First-principles data

Compound, Symmetry, System, observed, Method, Remark, Result
orthorhombic Al2AsIn4P5, "Pmm2, orthorhombic", "point defect Ti_Al (site 1 of 2), 1 in every 4 substituted", -, r2SCAN, doubtful, theoretical max. energy gap near EF 0.416 eV
orthorhombic MgGeN2, Pna21, "Ta substituting for Ge, 1 in 8", "MgGeN2 (Pna21): band gap 4.28 eV (film, optical transmittance)", HSE06, -, theoretical max. energy gap near EF 3.768 eV; theoretical occupied-unoccupied gap 0.292 eV; net μ_spin per cell 0.999 μB; largest atomic spin magnetic moment 0.588 μB